We ran PET-OMat-S (machine-learned potential) on Ge2Pd3Pt in P-6m2, no. 187 and found that its average volume per atom is 15.5 Å^3/atom.
We ran r2SCAN meta-GGA on TaMo3Rh2Co2 in Fmm2 and found that its average volume per atom is 13.9 Å^3/atom.
We ran HSE06 hybrid DFT on magnesium orthotitanate in I4/mmm, no. 139 and found that its average volume per atom is 11.0 Å^3/atom.
We ran PET-OMAD-S (machine-learned potential) on Ti3MoAl2 in P-3m1 and found that its average volume per atom is 15.6 Å^3/atom.
When TaGeBi in P4/nmm is calculated with PET-OMat-S (machine-learned potential), the average volume per atom is 20.8 Å^3/atom.
We ran HSE06+D3(BJ) on Sn4Ta4TeSe3 in I4mm (+2% biaxial strain in the (001) plane) and found that its average volume per atom is 22.1 Å^3/atom.
We ran r2SCAN meta-GGA on MgMnO8W2 in P2, no. 3 (spins parallel) (remark: doubtful: the cell isn't fully relaxed) and found that its average volume per atom is 11.2 Å^3/atom.
When HfZr3S4Se4 in P3m1 is calculated with r2SCAN+D3(BJ), the average volume per atom is 24.0 Å^3/atom.
We ran EAM (force field) on AuFe2Ni4Pd in P4/mmm, no. 123 and found that its average volume per atom is 12.4 Å^3/atom.
We ran SCC-DFTB (tight binding) on fcc silver and found that its average volume per atom is 19.3 Å^3/atom. In the lab, it shows a volume of 16.87 Å³/atom (diffraction).
We ran DFT (PBEsol) on CuRu3Zn4 in Cmcm, no. 63 and found that its average volume per atom is 13.0 Å^3/atom.
When CGe3Si6 in Imm2, no. 44 is calculated with PET-OMAD-S (machine-learned potential), the average volume per atom is 18.5 Å^3/atom.